Calculated properties

## WZrSb2Cl2 [P-6m2, #187]
TPSS results
DOS within ~0.4 eV of EF: 0.440 states/eV per atom

## GeSiO4 [I41md], (110) surface, 8.6 Å film
DFT-PBE results
E_vac − E_VBM: 8.4 eV

## PtCdPb, (110) film, about 9 Å thick, with Ag for the outermost Cd
DFT-PBEsol results
avg. NN distance rNN: 2.735 angstrom
vertical distance between the top and bottom atoms: 7.076 angstrom
separation between a replacement atom and the closest atom in the rest of the thin film: 2.754 angstrom

## ScSbSeTe2 [R3m], sheet, 1 layer
DFT (LDA) results
calculated bandgap: 0.8 eV

## PbSeO3 [P21/m]
SevenNet-0 (machine-learned potential) results
remark: doubtful: it includes the strain energy of another functional's geometry
enthalpy of formation: -1.1 eV atom⁻¹
observed: formation enthalpy -532.08 kJ/mol (single crystal, 298 K, solution calorimetry)

## TiSSe [R3m, #160], 2D sheet, layer count 1
r2SCAN+rVV10 results
E_vac − E_VBM: 6.5 eV

## LiPd2Sn intermetallic [Fm-3m, #225], platinum on the palladium site (Pt_Pd), 1 out of 16
DFT-PBE results
a-axis length: 6.351 angstrom
⟨d⟩ from the doped site to its 8 NNs: 2.744 angstrom
change in average atomic volume: 0.019 %

## V2InB2 (vanadium indium boride) [Cmmm, #65]
DFT-PBEsol results
average volume per atom: 11 Å³ per atom

## VHf2NbC4 (vanadium hafnium niobium carbide) [Pmmm, #47], nitrogen on the carbon site (N_C) (next to 4 Hf and 2 V), 25% N-doped
SCAN results
DOS within ~0.4 eV of EF: 0.460 states/eV per atom

## willemite-II Si3N4 [I-43d], neutral Si vacancy, 28-atom cell
DFT-PBEsol results
net spin magnetic moment per cell: 4 Bohr magnetons
maximum spin magnetic moment on a single atom: 0.405 Bohr magnetons

## hafnium orthosilicate [P2, #3]
DFT-r2SCAN results
enthalpy of formation: -3.2 eV atom⁻¹
observed: HfSiO4 (I41/amd): formation enthalpy -2050 kJ/mol (powder, 298 K, drop solution calorimetry)

## WMo3Te8 [Imm2], neutral Te vacancy (site 1 of 4), 24-atom cell
HSE06@PBE results
calculated largest energy gap near the Fermi level: 0.611 eV
calculated ε(lowest unoccupied) − ε(highest occupied): 0.611 eV

## quartz (silicon dioxide) [P3_221, #154], (0001) surface plane, 5.5 Å thick layer
PBE+D4 results
calculated bandgap: 3.7 eV
observed: bulk SiO2 (quartz, P3121): band gap 9.0 eV (approximate)

## cubic SrTiO3 [Pm-3m], neutral Sr vacancy, 35-atom cell, from the pure elements
DFT-PBEsol results
E_f: 8.8 eV

## InAlS3 (indium aluminum sulfide) [R3c, #161], (11-20) surface plane, 6.3 Å thick layer
DFT-PBE results
E_vac − E_VBM: 6.0 eV

## diphosphorus trisulfide [P-1, #2], 2D sheet, layer count 1
PBE0@PBE results
EA: 2.7 eV

## NiPtCo2Al8 intermetallic [P422, #89]
DFT-PBE results
calculated density: 5.516 g/cm^3
avg. NN distance rNN: 2.468 angstrom
a-axis length: 5.853 angstrom
c: 5.163 angstrom
average distance d_avg from Pt to the 10 nearest atoms: 2.564 angstrom
average distance d_avg from Ni to the 10 nearest atoms: 2.476 angstrom

## wurtzite-derived zinc silicon nitride, (010) surface plane, 9.4 Å thick layer
PBE+D3(BJ) results
E_vac − E_VBM: 6.1 eV

## Ge2PBr [Pmn2_1, #31]
HSE06@PBE results
calculated bandgap: 1.5 eV

## Li2TaNbO6 (lithium tantalum niobium oxide) [R3, #146]
DFT-PBEsol results
ε∞ (isotropic average): 5.314
orientationally averaged refractive index in the long-wavelength limit: 2.305
birefringence Δn (ne − no): -0.002

## LaNiSi [I41md], (100) surface, 4.2 Å film
PET-OMat-S (machine-learned potential) results
surface energy per unit area: 1.1 J/m2

## Re3MoO12 (rhenium molybdenum oxide) [Cmmm, #65], hydrogen on the oxygen site (H_O) (site 5 of 7), 8.33% H-doped
DFT (LDA) results
remark: doubtful
DOS within ~0.4 eV of EF: 0.316 states/eV per atom

## ordered Hf0.5Ti0.5O2 [Pmc2_1, #26]
DFT-PBEsol results
Hill-averaged shear modulus GH: 24.14 GPa
aggregate Young's modulus Y (VRH): 61.73 GPa
polycrystalline Poisson's ratio ν (Hill average): 0.279
polycrystalline longitudinal sound velocity: 4.233 km/s
transverse elastic wave velocity in the polycrystal: 2.345 km/s
Debye temperature from elastic constants: 295.1 K

## TlSe-type TlInS2 [I4/mcm], (100) surface, 15.5 Å film
DFT-r2SCAN results
surface energy per unit area: 0.2 J/m2